Q: What does GFN1-xTB (tight binding) give for AlGaP2 (R3m, #160) (under biaxial strain of -2.4% in the (0001) plane)?
A: The atomic volume is 21.2 Å³/atom.

Task: estimate the MS2 result for an isolated sheet of GaTlSSe (remark: doubtful).
Answer: electron affinity (EA) 5.43 eV

Q: What does r2SCAN give for PbEuTe2 (R-3m, #166)?
A: The magnetization M is 1.75 μ_B/atom.

Q: What does PBEsol give for In8GeSiO16 (P-1) (at 2 GPa)?
A: The CBM effective mass is 0.21 m_e.

Task: estimate the SCAN result for TaN (P6_3/mmc, #194).
Answer: density of states within about 0.2 eV of the Fermi energy 0.150 states/eV per atom and Fermi velocity averaged over the Fermi surface 4.069 10⁵ m/s

Task: estimate the PET-OMAD-S+D3(BJ) (machine-learned potential) result for Ga4CaO7 (C2/c, #15) (under biaxial strain of -2% in the (001) plane).
Answer: E_strain 6.301 meV/atom and avg. in-plane stress (+ = tension) -3.874 GPa

Q: What does PBEsol give for NiMn2SSe2 (P3m1, #156)?
A: The magnetization M is 1.29 μ_B/atom.

Measurements on MgS (Fm-3m) find a volume of 17.61 Å³/atom (diffraction).
Q: What does r2SCAN give for MgS (P63mc)?
A: The atomic volume is 22.7 Å³/atom.

Q: What does vdW-DF give for GaInPdLa (Cmmm, #65) (constrained to the LaNiInGa lattice)?
A: The theoretical E_gap is 0.00 eV.

Q: What does vdW-DF-C09 give for K2TaNbO6 (P4mm) (+2% biaxial strain in the (001) plane) (remark: doubtful)?
A: The hole effective mass mh* harmonically averaged over directions is 1.458 m_e, the E_strain is 13.36 meV/atom and the avg. in-plane stress (+ = tension) is 8.310 GPa.

Task: estimate the PBEsol result for Al3GaP4 (P-43m) (+0.75% uniaxial strain along [001]).
Answer: atomic volume 20.4 Å³/atom

Q: What does PBE give for MgZn2O3 (Imm2) (remark: doubtful: it includes the strain energy of another functional's geometry)?
A: The formation energy per atom is -1.81 eV/atom.

Q: What does r2SCAN give for TaSi3C2Ge2 (P3m1) (remark: without LO-TO splitting)?
A: The highest Γ-point phonon frequency is 764 cm-1.

Task: estimate the SCAN result for ZrHf3O8 (P-4m2, #115) (constrained to the Hf3TiO8 lattice).
Answer: theoretical smallest valence-to-conduction band gap at the same k-point 5.024 eV

Q: What does AM05 give for CrTaP8 (C2, #5)?
A: The formation energy per atom is -0.35 eV/atom.

Q: What does HSE06 give for AlScN2 (P3m1, #156)?
A: The theoretical E_gap is 4.17 eV.